Task: estimate the GGA-PBEsol result for SnWO5 (space group Pm, No. 6) ((001)-plane biaxial strain: -1.5%) (remark: doubtful).
Answer: electron effective mass 0.54 mₑ

In experiments on Mo2Se3Te (alloy, P63/mmc), the optical gap is 1.42 eV (1 layer, photoluminescence peak).
Q: What does HSE06@PBE give for Mo2Se3Te (space group P3m1) (P3m1 order with 15% unlike pairs)?
A: The computed energy gap is 0.81 eV.